First-principles data

## LaSbTe [Pnma]
HSE06 hybrid DFT results
calculated band gap: 0.43 eV

## BaZr(BO3)2 [R-3]
r2SCANh results
calculated least direct gap: 5.84 eV
density: 4.39 g/cm³

## Na2O [Fm-3m], start: r²SCAN
G0W0 from r2SCAN results
least direct gap by G0W0 from r2SCAN: 4.56 eV
excess of the least direct gap over the band gap by G0W0 from r2SCAN: 0.00 eV

## Cr3Co3GeAs2 [P-62m]
DFT (PBE) results
density: 7.88 g/cm³
energy above competing phases: 14 meV/atom
cohesive energy: 4.28 eV/atom

## silver iron disulfide [P1]
r2SCAN meta-GGA results
net moment: 0.25 μB per atom

## BiCuF6 [R-3]
HSE06 hybrid DFT results
calculated least direct gap: 3.82 eV

## CsKCoO3 [Ama2]
r2SCAN+U results
lead of parallel spins over the best other order: -263 meV per magnetic atom

## diyttrium dioxide sulfide [Amm2]
r2SCAN meta-GGA results
density: 4.53 g/cm³
energy above competing phases: 98 meV/atom
cohesive energy: 6.79 eV/atom
observed: Y2O2S (P-3m1): density = 4.9 g/cm³ (Tb-activated phosphor)

## K2Ca2Fe4O9 [P4/mmm]
r2SCAN meta-GGA results
energy of formation: -2.04 eV per atom

## Cs2AgRhCl6 [Fm-3m]
r2SCAN+rVV10 results
energy of formation: -1.52 eV per atom

## Ag2RuVO6 [R-3]
r2SCAN+U results
energy of formation: -1.30 eV per atom

## NiCoFe2Se8 [P-1]
r2SCAN+rVV10 results
net moment: 0.25 μB per atom

## Ca2Cr5O10 [C2/m]
r2SCAN+U results
remark: the magnetic order is undecided
net moment: 0.47 μB per atom

## Sr3Os2Tc2O12 [P-4]
r2SCAN meta-GGA results
density: 7.17 g/cm³
energy above competing phases: 31 meV/atom
cohesive energy: 5.64 eV/atom

## MnCN2 [Pnma]
HSE06 hybrid DFT results
calculated band gap: 3.96 eV
observed: MnCN2 (R-3m): band gap = 3.4 eV (powder, 295 K, N K-edge X-ray emission and absorption)

## BaTaPN4 [I-4]
r2SCAN meta-GGA results
energy of formation: -1.08 eV per atom

## Zr3OsPt2Sn3 [P-62m]
DFT (PBE) results
net moment: 0.00 μB per atom

## Sr2HfTiO6 [P4/mbm]
r2SCAN, harmonic results
lowest optical phonon at Γ (negative if imaginary) by r2SCAN: -162 cm⁻¹
highest phonon at Γ without the LO shift by r2SCAN: 843 cm⁻¹
lowest phonon among the waves that double the cell (negative if imaginary) by r2SCAN: -155 cm⁻¹
most imaginary phonon (negative, or 0 if there is none) by r2SCAN: -162 cm⁻¹
top of the phonon spectrum by r2SCAN: 843 cm⁻¹

## AgBiSBr2 [Cmcm]
HSE06 hybrid DFT results
calculated least direct gap: 1.35 eV

## MnOs [Pnma]
r2SCAN meta-GGA results
density: 15.13 g/cm³
cohesive energy: 5.71 eV/atom
states at Fermi level: 0.70 per eV per atom

## La2Y4NiAl2 [Immm]
r2SCAN meta-GGA results
density: 4.92 g/cm³
energy above competing phases: 75 meV/atom
cohesive energy: 4.27 eV/atom
states at Fermi level: 0.96 per eV per atom

## La2MgCoO6 [C2]
r2SCAN+U results
energy of formation: -2.70 eV per atom

## Cd2ZnTe3 [R3m]
rev-vdW-DF2 results
net moment: 0.00 μB per atom

## BaZrN2 [P4/nmm]
G0W0 from r2SCAN, before the exciton results
calculated band gap by G0W0, before the exciton: 2.18 eV